Computed values

Task: estimate the PBEsol result for Ba1 Bi4 Ca1 Sr2 Zn2 (#8) (biaxially strained by +3% in the (001) plane).
Answer: energy relative to the unstrained cell 9.826 meV/atom and mean in-plane stress, positive in tension 1.628 GPa

Q: What does PBEsol give for Co5 Fe1 Pd1 (#160)?
A: The lattice constant a is 2.530 Å, the lattice constant c is 42.70 Å, the density is 9.620 g/cm³, the mean distance to the nearest neighbour is 2.452 Å, the shortest distance from Co to its first shell of neighbours is 2.420 Å and the longest distance from Co to its first shell of neighbours is 2.635 Å.

Task: estimate the MS-PBEl result for Pd3 Pt3 Si8 (#10) (remark: doubtful: it includes the strain energy of another functional's geometry).
Answer: formation energy -0.40 eV per atom

Task: estimate the LAK result for Ge1 Ni1 Si1 (#62).
Answer: theoretical band gap 0.00 eV

Q: What does r2SCAN give for Cd2 Cu4 Hf1 S8 Sn1 (#38) (-1.6% strain applied along the [100] axis)?
A: The volume is 21.0 Å³ per atom.

Q: What does r2SCAN give for Sc4SbS2 (Cmcm) (-4.5% biaxial strain in the (001) plane)?
A: The volume is 19.5 Å³ per atom.

Task: estimate the mTASK result for Hf4CO2N (P4/mmm).
Answer: theoretical band gap 0.00 eV

Task: estimate the PET-OMat-S (machine-learned potential) result for Ni5 Pd1 Pt4 (#123).
Answer: elastic constant C44 110.0 GPa, Poisson's ratio (Hill average) 0.324, longitudinal speed of sound in a polycrystal 4.603 km/s, transverse speed of sound in a polycrystal 2.347 km/s and elastic Debye temperature 330.6 K

Q: What does HSE06 give for monoclinic Nb$_{12}$WO$_{33}$ (+1% (100) biaxial strain, out-of-plane dimension fixed)?
A: The theoretical band gap is 3.45 eV.

Task: estimate the rSCAN result for Mn2 Nb5 Ta5 (#25) (Pmm2-ordered, unlike-pair fraction 52%) (remark: doubtful: it includes the strain energy of another functional's geometry).
Answer: energy relative to the Pmmm order 5.380 meV/atom

Task: estimate the LDA result for Y5LiIn4 (P4/mmm) (+2.4% uniaxial strain along [100]).
Answer: density of states within about 0.2 eV of the Fermi level 0.809 states/eV per atom

Task: estimate the HSE06 result for I1 N3 Pb1 (#11).
Answer: volume 21.6 Å³ per atom

Q: What does MACE-MPA-0 (machine-learned potential) give for Se5 Te2 Zn7 (#160)?
A: The shear modulus (Hill average) is 22.67 GPa, the Young's modulus (Hill average) is 59.22 GPa, the elastic constant C11 is 87.11 GPa, the elastic constant C12 is 35.39 GPa, the elastic constant C13 is 29.10 GPa and the elastic constant C33 is 96.58 GPa.

Task: estimate the HSE06+D3(BJ) result for C$_{12}$H$_{12}$Br$_4$CuN$_2$ (#2) (+1.6% (100) biaxial strain, out-of-plane dimension fixed) (remark: doubtful: a missing or small moment may come from starting with too little spin, or none).
Answer: theoretical band gap 0.00 eV

Q: What does PBEsol give for Ge2 S3 Sn1 (#164)?
A: The shear modulus (Hill average) is 43.87 GPa, the Young's modulus (Hill average) is 108.3 GPa, the elastic constant C11 is 120.8 GPa, the elastic constant C12 is 28.16 GPa, the elastic constant C13 is 51.29 GPa and the elastic constant C33 is 109.5 GPa.

Task: estimate the rev-vdW-DF2 result for Mo3 S2 Se6 Ti1 (#156).
Answer: theoretical band gap 0.00 eV

Task: estimate the PET-OMat-S (machine-learned potential) result for Pb1 S5 Sn4 (#79).
Answer: volume 25.4 Å³ per atom

Q: What does r2SCAN give for Co1 Ga1 V2 (#71) ([001]–[010] shear strain: +1.12%)?
A: The mean distance to the nearest neighbour is 2.474 Å, the shortest distance from Ga to its first shell of neighbours is 2.472 Å and the longest distance from Ga to its first shell of neighbours is 3.004 Å.

Task: estimate the rVV10 result for C6H4BrNO2 (P1) (at 2 GPa) (remark: doubtful).
Answer: hole mass (harmonic mean over directions) 2.256 m_e

Task: estimate the PBEsol result for Fe2 Pb1 (#164).
Answer: density 11.71 g/cm³, mean distance to the nearest neighbour 2.635 Å, lattice constant a 4.402 Å, lattice constant c 5.388 Å and mean distance from the Pb site to its 8 nearest neighbours 2.689 Å

Q: What does PBEsol give for Mo2WN (P63/mmc)?
A: The volume is 12.9 Å³ per atom.

Q: What does OFR2 give for O2 Ru1 (#136) ([100]–[001] shear strain: +2.25%)?
A: The density of states within about 0.2 eV of the Fermi level is 0.555 states/eV per atom, the energy relative to the unstrained cell is 1.852 meV/atom and the shear stress is 2.559 GPa.

Task: estimate the HSE06 result for Pb2ZrO2Se2 (I4/mmm) (+3% uniaxial strain along [110], other dimensions held).
Answer: mean distance to the nearest neighbour 2.568 Å, shortest distance from Pb to its first shell of neighbours 3.027 Å and longest distance from Pb to its first shell of neighbours 3.184 Å

Task: estimate the r2SCAN result for Li2 O8 Ti3 Zn1 (#198).
Answer: static dielectric constant 29.2
Measurements on Li2 O8 Ti3 Zn1 (alloy, P4332) find a static permittivity of 25.6 (microwave dielectric measurement).